First-principles data

1. SnGeTi2O8 (No. 143): rigid-ion Morse (force field) atomic volume 23 A^3/atom
2. Hf3SnO8 (No. 71), Al substituting for Hf (Al_Hf) (site 1 of 2), 1 in 6: mBJ cell spin magnetic moment 1 Bohr magnetons, maximum local spin moment 0.352 Bohr magnetons
3. CuAlSi2N4 (I-4), Zn substituting for Al, 1 in 4: PBE (remark: doubtful) cell spin magnetic moment 0.992 Bohr magnetons
4. Mn2AuAl(110) surface (No. 47), 6.7 Å film: PBE average DOS within approximately ±0.2 eV of the Fermi level 0.858 states/eV per atom, spin polarization P close to the Fermi level -57.62 %, maximum local spin moment 3.417 Bohr magnetons
5. YAlO3 (No. 167): PBE theoretical electronic band gap 5.0 eV
6. MgTiO3, sheet: r2SCAN a 5.150 Å, separation of the outermost nuclei along the surface normal 3.028 Å
7. MgZn2O3(010) surface (No. 44), 4.9 Å film: HSE06@PBE theoretical electronic band gap 3.5 eV [measured: MgZn2O3 (alloy, P63mc): band gap = 3.99 eV (film, optical transmission)]
8. double perovskite LiSr2ReO6(100) surface (No. 87), 11.0 Å film: PBE theoretical minimum direct energy gap 0.664 eV
9. orthorhombic BaI2(001) surface (No. 62), 10.8 Å film: HSE06@PBE electron affinity (EA) 2.2 eV
10. WMo7N8 (No. 8), neutral Mo vacancy (V_Mo) (site 3 of 5), 32-atom cell, from the pure elements: PBE E_form 0.8 eV
11. η-AuSn4 (No. 68), Ag substituting for Au (Ag_Au), 25% Ag: PBE+D3 average DOS within approximately ±0.4 eV of the Fermi level 0.421 states/eV per atom
12. Al3GaPAs2Sb (Cm): PBEsol atomic volume 24 A^3/atom
13. GaAlN2 (No. 8): PBE a 11.65 Å, unit-cell edge length b 3.173 Å, unit-cell parameter c 5.490 Å, volumetric mass density 4.626 g/cm³, mean distance to the closest neighbouring atom 1.918 Å, interaxial angle β in the conventional cell 118.1 °
14. TiGeSi(100) surface (No. 15), 6.4 Å film: PBEsol mean distance to the closest neighbouring atom 2.553 Å, slab thickness d between the centres of the outermost atoms 4.498 Å, separation of the closest pair of atoms 2.512 Å
15. Ga2NP(11-20) surface (No. 160), 3.6 Å film: optB88-vdW (remark: doubtful: it includes the strain energy of another functional's geometry) surface formation energy 0.6 J/m2
16. ThRhAl (No. 157), Pt substituting for Rh (Pt_Rh) (next to 6 Al and 3 Th), 1 in 9: PBEsol average DOS within approximately ±0.4 eV of the Fermi level 0.625 states/eV per atom
17. Ti3AlC2 (P63/mmc), P substituting for C, 8.33% P: PW91 average DOS within approximately ±0.4 eV of the Fermi level 0.356 states/eV per atom
18. A15 Nb3Ga, neutral Ga vacancy (V_Ga), 32-atom cell: r²SCAN+SOC average DOS within approximately ±0.4 eV of the Fermi level 1.182 states/eV per atom
19. rutile ZnF2(110) surface (No. 136), 6.8 Å film: PBEsol+D3 surface formation energy 0.8 J/m2
20. In4Sb3As (P-43m), neutral As-on-In antisite, 32-atom cell, from the pure elements: r2SCAN (remark: doubtful: it includes the strain energy of another functional's geometry) E_form 1.6 eV
21. PtSTe(11-20) surface (No. 156), 5.8 Å film: r2SCAN work function φ 5.3 eV
22. Ge3N4 (No. 220), neutral N vacancy (V_N), 28-atom cell: HSE06 theoretical width of the largest electronic gap close to EF 1.879 eV, theoretical E_gap (HOMO-LUMO) 0.000 eV
23. greenockite (CdS), (11-20) facet, 6.2 Å film: PBE (remark: doubtful: it includes the strain energy of another functional's geometry) surface formation energy 0.3 J/m2
24. HfTi2Zr3N4 (Cm): PW91 formation energy per atom -1.5 eV atom⁻¹